{"formula": "ordered Sn0.5Ge0.5Te2", "sg": "P-3m1", "xc": "r2SCAN+rVV10", "E_form [eV/atom]": -0.03}
{"formula": "AlCu", "sg": "P4/mmm", "case": "+1.5% biaxial strain in the (001) plane", "xc": "MACE-MPA-0 (machine-learned potential)", "strain energy Es [meV/atom]": 0.841, "average in-plane stress (σxx + σyy)/2 (tensile > 0) [GPa]": 0.684}
{"formula": "Cd1 Co1 O4 V1", "sg": "Pmmn", "xc": "PBE+U", "lattice parameter a [Å]": 6.032, "b lattice parameter [Å]": 11.02, "c lattice constant [Å]": 5.173}
{"formula": "Na2HgSiO4", "sg": "C2221", "xc": "WC", "remark": "doubtful: it includes the strain energy of another functional's geometry", "E_form [eV/atom]": -1.82}
{"formula": "Hf1 O6 Pb2 Sn1", "sg": "I4/m", "case": "-1.6% biaxial strain in the (100) plane", "xc": "DFT-PBEsol", "c lattice constant [Å]": 8.122, "density ρ [g cm⁻³]": 10.08, "⟨dNN⟩ [Å]": 2.157, "shortest center-to-vertex distance in the Pb coordination polyhedron [Å]": 2.609, "longest Pb–neighbour distance in the first coordination sphere [Å]": 3.151, "strain along the (100) plane normal [%]": 1.476}
{"formula": "α-Sr3P2O8", "xc": "DFT-PBEsol", "effective mass of electrons [m_e]": 0.44}
{"formula": "P4 Ta3 Ti1", "sg": "Pm-3m", "xc": "rSCAN", "V/N [Å³ per atom]": 15.9}
{"formula": "Zn2SeTe", "sg": "Pm", "xc": "Stillinger-Weber (force field)", "total energy minus that of the Pm configuration in which 56% of pairs are unlike [meV/atom]": 0.678}
{"formula": "Al1 B1 Ti3", "sg": "Pm-3m", "case": "-3.6% uniaxial strain along [110], other dimensions held", "xc": "DFT-PBE", "⟨dNN⟩ [Å]": 2.267, "shortest center-to-vertex distance in the Ti coordination polyhedron [Å]": 2.097, "longest Ti–neighbour distance in the first coordination sphere [Å]": 2.135}
{"formula": "spinel CdAl2O4", "sg": "Fd-3m", "case": "+1.6% uniaxial strain along [001], other dimensions held", "xc": "DFT-PBEsol", "remark": "without LO-TO splitting", "highest optical phonon frequency at Γ [cm⁻¹]": 748}
{"formula": "CrMoN2", "sg": "R-3m", "case": "on the lattice of TiMoN2", "xc": "DFT-PBEsol", "magnetic moment per atom [μ_B/atom]": 0.69}
{"formula": "antiperovskite Fe3AlC", "case": "+1.5% uniaxial strain along [001], other dimensions held", "xc": "DFT-PBEsol", "magnetic moment per atom [μ_B/atom]": 0.60}
{"formula": "hcp Cd", "sg": "P63/mmc", "case": "+2.25% uniaxial strain along [11-20], other dimensions held", "xc": "DFT-PBEsol", "softest optical mode frequency at q = 0 (negative if unstable) [cm⁻¹]": 37.75}
{"formula": "MnPSe3", "case": "sheet, on the lattice of MnPS3", "xc": "DFT-PBEsol", "electron work function [eV]": 4.66}
{"formula": "zinc blende AlN", "experiment": "AlN (P63mc): volume = 10.43 Å³/atom (diffraction)", "xc": "DFT (LDA)", "V/N [Å³ per atom]": 10.2}
{"formula": "F1 Mo1 P1", "sg": "P-6m2", "xc": "rev-vdW-DF2", "V/N [Å³ per atom]": 14.9}
{"formula": "Er6 Fe16 Ge7", "sg": "Fm-3m", "xc": "DFT-PBE", "lattice parameter a [Å]": 11.97}
{"formula": "Ba1 Bi1 Na1 O6 Zr1", "sg": "P4/nmm", "case": "-1.5% uniaxial strain along [110]", "xc": "DFT-PBE", "V/N [Å³ per atom]": 14.7}
{"formula": "Al3 Ga1 N6 Sc2", "sg": "Cm", "case": "-2% biaxial strain in the (100) plane", "xc": "DFT-PBE", "directional harmonic mean hole mass ⟨1/mh*⟩⁻¹ [m_e]": 0.388, "strain energy Es [meV/atom]": 13.27, "average in-plane stress (σxx + σyy)/2 (tensile > 0) [GPa]": -10.96}
{"formula": "Nb1 W1", "sg": "Cmmm", "xc": "DFT-PBE", "remark": "without LO-TO splitting", "highest optical phonon frequency at Γ [cm⁻¹]": 226}
{"formula": "Bi1 Na1 S2", "sg": "R-3m", "case": "-1.5% biaxial strain in the (0001) plane", "experiment": "Bi1 Na1 S2 (alloy, Fm-3m): band gap = 1.4 eV (nanostructure, optical absorption)", "xc": "HSE06@PBE", "theoretical electronic band gap [eV]": 2.16}
{"formula": "ordered Ga0.5Al0.5P", "sg": "P3m1", "xc": "DFT-PBEsol", "remark": "without LO-TO splitting", "highest optical phonon frequency at Γ [cm⁻¹]": 436}
{"formula": "Li2 Sr1 Ta2 Te7", "sg": "I4/mmm", "xc": "DFT-PBEsol", "remark": "doubtful: it includes the strain energy of another functional's geometry", "E_form [eV/atom]": -0.40}
{"formula": "Cd1 O1", "sg": "Fm-3m", "case": "at 6 GPa", "experiment": "Cd1 O1 (rocksalt, Fm-3m) at ambient pressure: highest zone-centre phonon = 262 cm⁻¹ (infrared measurements)", "xc": "DFT-PBE", "remark": "without LO-TO splitting", "highest optical phonon frequency at Γ [cm⁻¹]": 269}
{"formula": "Al4 N1 Sb3", "sg": "P-43m", "xc": "DFT-r2SCAN", "theoretical electronic band gap [eV]": 0.00}
{"formula": "B2 N3 Sc1", "sg": "Cm", "xc": "vdW-DF-cx", "E_form [eV/atom]": -1.36}
{"formula": "CrNi6Al", "sg": "P4/mmm", "xc": "DFT-PBE", "E_form [eV/atom]": -0.23}
{"formula": "CoPt", "sg": "Pm-3m", "experiment": "CoPt (P4/mmm): ordered moment = 1.7 μB (powder, for Co, neutron diffraction)", "xc": "DFT (LDA)", "mean density of states in a window of roughly ±0.2 eV centred on EF [states/eV per atom]": 1.911, "average Fermi velocity [10⁵ m/s]": 2.330, "spin polarisation near the Fermi level [%]": -65.02, "maximum atom-resolved spin moment [μ_B]": 1.708}
{"formula": "Nb2TaPdSi4", "sg": "Pm", "xc": "PET-OMat-S (machine-learned potential)", "K0 [GPa]": 164}
{"formula": "HfTi2VS8", "sg": "Pmmm", "case": "+1% biaxial strain in the (100) plane", "xc": "DFT-PBE", "lattice parameter a [Å]": 3.426, "b lattice parameter [Å]": 8.446, "c lattice constant [Å]": 8.489, "density ρ [g cm⁻³]": 3.933, "⟨dNN⟩ [Å]": 2.395, "shortest center-to-vertex distance in the Ti coordination polyhedron [Å]": 2.363}
{"formula": "α′-CoFe", "experiment": "density = 8.23 g/cm³ (wairauite, calculated from X-ray cell), a = 2.86 Å (wairauite)", "xc": "DFT-PBE", "density ρ [g cm⁻³]": 8.302, "⟨dNN⟩ [Å]": 2.461, "lattice parameter a [Å]": 2.842, "mean bond length between the Co site and its 12 nearest neighbours [Å]": 2.588}
{"formula": "ordered Cd0.5Zn0.5Te", "sg": "R3m", "xc": "DFT-PBE", "E_form [eV/atom]": -0.44}